[HSE06+D3(BJ)] VTe2 (space group P-3m1), +2.4% shear strain between [1-100] and [0001]: calculated energy gap = 0.00 eV
[WC] BiTa2K3O9 (space group P-3m1, no. 164), (0001) biaxial strain, ε = +0.75%: calculated minimum direct band gap = 1.806 eV
[MACE-MPA-0 (machine-learned potential)] ZnMnIn2F6 (space group Fm-3m, no. 225), (110) biaxial strain, ε = -1% (remark: without LO-TO splitting): top zone-centre optical mode = 430 cm^-1
[DFT-HSE06] Ru2VZr (space group P4/mmm, no. 123): net magnetization = 0.30 μB/atom
[DFT-r2SCAN] Ti2GaP (space group R-3m): softest optical mode frequency at q = 0 (negative if unstable) = 167.0 cm^-1
[OFR2] M'-TaGdO4, sheared by +1.5% between the [010] and [100] axes: net magnetization = 1.17 μB/atom; vs observed: unstrained TaGdO4 (C2/c): saturation moment per atom 1.147 μB (powder, saturating magnetisation at 2 K and 9 T)
[MACE-MPA-0 (machine-learned potential)] Ir2Te (space group P63/mmc, no. 194) (remark: doubtful: it relaxed to a cell whose proportions differ from the given one's by over 8%): C44 = 58.25 GPa, Poisson's ratio ν_H in the Hill approximation = 0.371, longitudinal wave speed c_L in a polycrystal = 3.710 km/s, v_t (polycrystal) = 1.682 km/s, Debye temperature from elastic constants = 212.2 K
[DFT-HSE06] Al2Pt4TiSc (space group P4/mmm, no. 123): ΔH_f = -1.20 eV atom⁻¹
[PET-MAD-S 1.6 (machine-learned potential)] CuCd5 (space group P4/mmm, no. 123): C11 = 71.62 GPa, C12 = 65.12 GPa, C13 = 54.13 GPa, C33 = 65.52 GPa, C44 = -0.07 GPa
[DFT-r2SCAN] wurtzite BP (space group P63mc): bulk modulus K = 171 GPa; vs observed: BP (F-43m): bulk modulus 172 GPa
[PET-MAD-S 1.6 (machine-learned potential)] AgY2Cd (space group P4/mmm, no. 123) (remark: without LO-TO splitting): top zone-centre optical mode = 156 cm^-1
[BLYP] Mg2Na2PSb (space group P4mm, no. 99): bulk modulus K = 29 GPa